DFT results

formula; space group; experiment; method; V/N [Å3/atom]
CoNiSi4; R-3m; -; PBEsol; 12.6
LiScS2; #166; -; HSE06; 17.8
YIr2B2C; #139; -; r2SCAN; 12.5
CuAsTe; #62; -; r2SCAN; 24.7
Bi2SbTe3; #164; -; HSE06+D3; 31.7
BiSb3Te6; #160; -; r2SCAN+rVV10; 33.4
Hf3Nb2Ga3; #193; volume = 18.30 Å³/atom (diffraction); r2SCAN; 18.4
BaZrTe3; #62; -; r2SCAN; 34.4
MgZn4Se5; I-4; -; HSE06; 23.8
TaNiB; #63; -; r2SCAN; 11.0
Ca5Al6O14; #36; volume = 12.70 Å³/atom (diffraction); r2SCAN; 12.7
La3MgO; #221; -; r2SCAN+rVV10; 26.5
PrPd2O4; #88; -; r2SCAN; 12.7
La3Hg13; Amm2; -; r2SCAN; 26.0
TiVO3; R3c; -; r2SCAN; 10.2
RuSb; #62; volume = 18.15 Å³/atom (diffraction); PBEsol; 18.1
PbTaF7; #11; -; r2SCAN0; 13.4
Fe5Pd7; #123; -; r2SCAN; 13.9
Ag2MgGeS4; #82; -; r2SCAN+rVV10; 22.1
Y3InN; #221; -; r2SCAN; 22.2
Th4CdGa3; #44; -; r2SCAN; 26.6
YScO2(O2); #11; -; HSE06; 11.7
Mg3ZnS4; #215; -; r2SCAN; 21.9
AlSiO3; #162; -; r2SCAN+rVV10; 10.7